Computed values

* Au2ReCl6 in P2/c: r2SCAN+rVV10 mean atomic volume 24.4 Å³ per atom
* Ca1 La1 Ni10 in P6/mmm: r2SCAN mean atomic volume 13.7 Å³ per atom
* CdV2O5Cl2 in P21/m: r2SCAN+rVV10 mean atomic volume 15.9 Å³ per atom
* C1 N3 Th4 in Pm-3m: r2SCAN mean atomic volume 17.8 Å³ per atom
* MgMoO₄·H₂O in P-1: r2SCAN mean atomic volume 11.8 Å³ per atom [lab value: volume = 11.79 Å³/atom (diffraction)]
* K1 O3 Os1 in R-3: r2SCAN mean atomic volume 14.8 Å³ per atom
* Rb4CuSi2O7 in P-1: r2SCAN mean atomic volume 18.5 Å³ per atom
* lanthanum oxyselenide in C2/m: r2SCAN+D4 mean atomic volume 21.1 Å³ per atom [lab value: La2O2Se (P-3m1): volume = 20.44 Å³/atom (diffraction)]
* Br1 In1 La2 Se4 in Pbam: r2SCAN mean atomic volume 26.6 Å³ per atom
* BaLa2Ni2O7 in I4/mmm: r2SCAN+rVV10 mean atomic volume 12.6 Å³ per atom
* Mo2 N5 Nb2 Y1 in R-3m: PBE mean atomic volume 11.0 Å³ per atom
* F8 K3 Ni2 in Amm2: r2SCAN+U mean atomic volume 13.9 Å³ per atom
* Fe1 Ge2 Mn2 in Pmma: r2SCAN mean atomic volume 14.5 Å³ per atom
* 1T-niobium diselenide: r2SCAN+rVV10 mean atomic volume 22.0 Å³ per atom [lab value: NbSe2 (P-6m2): volume = 22.24 Å³/atom (diffraction)]
* ordered Hf₀.₅Ti₀.₅O₂ in P2/c: HSE06 mean atomic volume 11.0 Å³ per atom
* B2 Hf3 Ir5 in P4/mbm: PBE mean atomic volume 14.6 Å³ per atom [lab value: volume = 14.25 Å³/atom (diffraction)]
* Hf2 Te2 V1 in I4/mmm, spin polarisation off: r2SCAN+rVV10 mean atomic volume 23.1 Å³ per atom
* Ca1 Ge1 Pt2 in P6₃/mmc: r2SCAN+rVV10 mean atomic volume 19.3 Å³ per atom
* Ta2CoC2 in Immm: r2SCAN mean atomic volume 10.5 Å³ per atom
* Cu3 O2 Rb1 in C2/c: r2SCAN mean atomic volume 20.5 Å³ per atom
* As1 B2 Bi1 O6 in P1: r2SCAN mean atomic volume 13.0 Å³ per atom
* Ge1 Mg1 Mn1 in P4/nmm: r2SCAN mean atomic volume 17.5 Å³ per atom [lab value: volume = 17.21 Å³/atom (diffraction)]
* As1 O5 Ta1 in P4/n: PBE mean atomic volume 13.0 Å³ per atom
* Eu3Pd4As4 in Pmmm: r2SCAN mean atomic volume 20.8 Å³ per atom